According to DFT-PBEsol, the (100) surface of HfGeO4 (P4/nbm) (12.7 Å film) has an electron affinity of 3.98 eV. At the DFT-r2SCAN level, P substituting for Te (site 2 of 5) in Cd3Hg2Te5 (Cm) (1 in 15) (remark: doubtful) shows a substitution energy E_sub of 1.40 eV. At the r²SCAN+SOC level, the BaPtAl2 (001) surface (Cmcm) (11.0 Å thick film) shows an average DOS within approximately ±0.2 eV of the Fermi level of 0.598 states/eV per atom. According to r²SCAN+rVV10, a 2D slab of Zr3TiS8 (R-3m) (N = 2 layers) has an IP of 6.62 eV. At the MACE-MPA-0 (machine-learned potential) level, V3CoNi2Si3 (P3m1) shows a ΔE_f of -0.10 eV/atom. At the r²SCAN+D3(BJ)-ATM level, the wolframite-type scandium orthoniobate (010) surface (17.0 Å thick film) (remark: doubtful: the cells may differ in a second way, such as a distortion that only some of them made, so their differences needn't come from the stated change) shows a surface formation energy of 1.11 J m-2. According to DFT-HSE06, V5Au (Cmmm) has an average DOS within approximately ±0.2 eV of the Fermi level of 0.598 states/eV per atom. At the DFT-PBEsol level, ScPd5Si (P4/mmm) shows an average DOS within approximately ±0.4 eV of the Fermi level of 0.225 states/eV per atom. At the rVV10 level, a neutral Se-site vacancy (site 1 of 3) in Mo3VS5Se3 (Pm) (pure-element reservoirs, 24-atom supercell) shows a formation enthalpy of 2.56 eV. According to DFT-r2SCAN, the Y2SiSe (11-20) surface (R-3m) (12.1 Å thick film) has a surface formation energy of 1.33 J m-2. According to DFT-PBEsol, Ga3Al2P4Sb (Cm) has a calculated band gap E_g of 0.74 eV. At the optB88-vdW level, RuCo2NiAl4 (P4/mmm) shows an average DOS within approximately ±0.4 eV of the Fermi level of 0.462 states/eV per atom. At the HISS level, the InAlBSb3 (010) surface (Imm2) (4.2 Å thick film) (remark: doubtful: this k-mesh is coarse for a metal) shows an IP of 4.99 eV. According to DFT-r2SCAN, the HfMo2N3 (10-10) surface (P6322) (4.3 Å thick film) has a surface formation energy of 2.62 J m-2. At the DFT (LDA) level, W substituting for As in Ge2As2Te5 (P-3m1) (1 in 8) (remark: doubtful: the moment doesn't fit the electron count, so bands are partly filled on this k-mesh) shows a total spin moment m_s of the cell of 2.637 μB and a largest single-site spin moment (m_max) of 1.287 μB. According to DFT (LDA), Ti7VC4 (R3m) (remark: doubtful: it includes the strain energy of another functional's geometry) has a ΔE_f of -0.65 eV/atom. According to N12, a neutral Nb-site vacancy (next to 7 Mn, 6 Nb and 1 Ru) in Nb6Mn5Ru (Immm) (periodic cell with 24 atoms) has an average DOS within approximately ±0.4 eV of the Fermi level of 0.774 states/eV per atom. At the PBEsol+DMFT level, the IrRhZnAl (110) surface (F-43m) (8.4 Å thick film) shows a maximum dynamically screened moment of a d shell in the paramagnetic state of 0.062 μB, a maximum equal-time d-shell moment of 1.115 μB and a quasiparticle mass renormalisation of 1.065. According to DFT-r2SCAN, Lu2NbVO8 (C2) (remark: doubtful: it includes the strain energy of another functional's geometry) has a mixing energy relative to LuNbO4 and LuVO4 in the C2/c structure of 6.841 meV/atom. According to DFT-HSE06, the AgCd2GaSe4 (010) surface (Cm) (8.4 Å thick film) has a surface formation energy of 0.21 J m-2. At the DFT-r2SCAN level, MgTaRuIr (F-43m) shows a lattice parameter a of 6.234 angstrom. According to WC, the FeCoNi3 (010) surface (Cmcm) (17.3 Å thick film) has a magnetic moment per atom of 1.26 Bohr magnetons per atom. At the DFT-PBEsol level, Fe2Co3PtNi2 (Cmmm) shows a volume per atom of 11.3 Å3/atom. At the DFT-PBEsol level, Mg5RhIn2 (Amm2) shows a calculated band gap E_g of 0.00 eV. According to AM05, Ga substituting for Si (next to 6 Pd and 3 Zr) in ZrPdSi (P31m) (1 in 9) (remark: doubtful: it includes the strain energy of another functional's geometry) has a substitution energy E_sub of 0.68 eV. According to PBEsol+DMFT, Pd on the Si site in wurtzite-stannite MgCu2SiS4 (1 of 4 replaced) has a maximum dynamically screened moment of a d shell in the paramagnetic state of 0.060 μB and a maximum equal-time d-shell moment of 0.806 μB. At the GW (G0W0 from r²SCAN) level, the (010) surface of Ba2GeNAs (P21/m) (4.2 Å film) shows a calculated E_g^dir of 2.212 eV. According to SCAN+rVV10, Mg2NH (Fd-3m) has a ΔE_f of -0.70 eV/atom. At the DFT-r2SCAN level, a neutral Co-site vacancy (next to 5 Co, 3 Ge and 3 Si) in Co7Ge2Si2 (P-6m2) (periodic cell with 33 atoms) (remark: doubtful) shows a total spin moment m_s of the cell of 16.84 μB. At the DFT-PBEsol level, MgCe2Ni2 (P4/mbm) shows an average DOS within approximately ±0.2 eV of the Fermi level of 1.835 states/eV per atom. According to DFT (LDA), Ge on the P site (next to 1 Al and 3 Ga) in Ga2Al3N3P2 (R3m) (1 of 8 replaced) (remark: doubtful: it includes the strain energy of another functional's geometry) has a substitution energy E_sub of 1.31 eV. At the TASK level, strontium yttrate (Cmcm) shows a calculated band gap E_g of 4.65 eV. Experimentally, SrY2O4 (Pnma) has a band gap of 6.1 eV (vacuum-ultraviolet reflectance).